NiCO5 (P1, #1), AFM ↑↓↑↓ by DFT (LDA) => maximum spin magnetic moment on a single atom 0.818 Bohr magnetons, energy relative to the FM-initialized state -0.422 meV per Ni atom
SrMnWO6 (P312) by ωB97X => maximum spin magnetic moment on a single atom 2.901 Bohr magnetons
FePtNi2Si5 (Imm2) by N12 (remark: doubtful) => maximum spin magnetic moment on a single atom 0.169 Bohr magnetons
NaTbO2 (I41/amd, #141) by DFT-r2SCAN => maximum spin magnetic moment on a single atom 5.813 Bohr magnetons
RbMnSb (P4/nmm, #129) by DFT (LDA) => maximum spin magnetic moment on a single atom 3.368 Bohr magnetons, E_MAE (easy axis > 0) 0.162 meV atom⁻¹, magnetocrystalline anisotropy energy density (positive for an easy axis) 0.940 MJ/m³, orbital part of the moment on the most strongly magnetic element 0.056 Bohr magnetons; vs lab value: ordered moment 4.22 μB (powder, for Mn, 9.9 K, neutron diffraction)
VCoSb (F-43m), spins tetrahedral by DFT-HSE06 => maximum spin magnetic moment on a single atom 1.833 Bohr magnetons
ordered VS0.5Se1.5 (Pmn21, #31), (001) in-plane biaxial strain of +3%, no out-of-plane cell relaxation by DFT-HSE06 => maximum spin magnetic moment on a single atom 1.488 Bohr magnetons
CeMnNiGe2 (I-4m2, #119) by DFT-PBEsol => maximum spin magnetic moment on a single atom 2.927 Bohr magnetons
Cr2AlInSe6 (Cm, #8), AFM stacking of FM (001) layers by rev-vdW-DF2 => maximum spin magnetic moment on a single atom 2.945 Bohr magnetons, energy relative to the FM-initialized state 0.09 meV per Cr atom
manganese hexafluorotitanate (MnTiF6) (Fm-3m, #225), (111) biaxial strain, ε = -1% by DFT-PBEsol => maximum spin magnetic moment on a single atom 4.515 Bohr magnetons, E_MAE (easy axis > 0) 0.000 meV atom⁻¹, magnetocrystalline anisotropy energy density (positive for an easy axis) 0.002 MJ/m³, E(ε) − E(0) 0.858 meV atom⁻¹, mean in-plane stress (negative in compression) -0.712 GPa
CuHfF6 (R-3, #148) by DFT-HSE06 => maximum spin magnetic moment on a single atom 0.893 Bohr magnetons
Ba2UCrO6 (Fm-3m, #225) by r²SCAN+SOC => maximum spin magnetic moment on a single atom 2.750 Bohr magnetons, largest single-atom μ_orb (magnitude) 0.444 Bohr magnetons
CrTaF6 (I4/mmm, #139) by mTASK => maximum spin magnetic moment on a single atom 4.329 Bohr magnetons
Rb2MnFeC6N6 (Fm-3m, #225), in the unit cell of Cs2MnFeC6N6 by DFT (LDA) (remark: doubtful: a control may not isolate what it is meant to, or may not be quite as described) => maximum spin magnetic moment on a single atom 4.518 Bohr magnetons
Mg2MoInO6 (R3, #146) by PBEsol+U => maximum spin magnetic moment on a single atom 1.056 Bohr magnetons
Ag2Cr3TaS8 (R-3m), spins up-up-down by MVS => maximum spin magnetic moment on a single atom 3.029 Bohr magnetons
Fe3PtSi4 (R3, #146) by rMS-RPBEl => maximum spin magnetic moment on a single atom 0.756 Bohr magnetons
AgFe2SbTe4 (Aem2, #39), (001) biaxial strain, ε = +1.2% by DFT-HSE06 => maximum spin magnetic moment on a single atom 3.356 Bohr magnetons
C6H8Cl6Cu2N4 (P-1, #2), (001) biaxial strain, ε = -0.8% by SOGGA11 (remark: not the ground state) => maximum spin magnetic moment on a single atom 0.536 Bohr magnetons
MnNiTe (R3m), on the lattice of MnPdTe by DFT-r2SCAN => maximum spin magnetic moment on a single atom 4.153 Bohr magnetons
Ca2OsBiO6 (R-3, #148) by TASK => maximum spin magnetic moment on a single atom 2.316 Bohr magnetons
FeCoCl3I (P1, #1), in the unit cell of CuCoCl3I by DFT-PBEsol => maximum spin magnetic moment on a single atom 3.382 Bohr magnetons
trirutile nickel tantalate by r²SCAN+rVV10 => maximum spin magnetic moment on a single atom 1.677 Bohr magnetons; vs lab value: ordered moment 1.6 μB (for Ni, 1.5 K, neutron powder diffraction)
CsCr5S8 (C2/m, #12), under 0.5 GPa pressure by DFT-PBEsol => maximum spin magnetic moment on a single atom 2.863 Bohr magnetons